Computed values

crystal; space group; method; result; experiment
KNaZnO2; C2/c, monoclinic; r²SCAN; mean atomic volume 15 Å³/atom; KNaZnO2 (P21/c): volume = 15.13 Å³/atom (diffraction)
LaCuAs2; P4/nmm, tetragonal; r²SCAN; ΔE_f -1.0 eV/atom; -